DFT results

compound & space group & case & theory & remark & unit-cell edge length c [Å] & minimum first-shell distance around Ba [Å] & observed \\
\hline
BaCu$_2$O$_2$ & #141 & biaxially strained by +3% in the (001) plane & r2SCAN & doubtful & 9.815 & 2.591 & unstrained BaCu2O2 (I41/amd): a = 5.722, c = 10.064 Å (diffraction) \\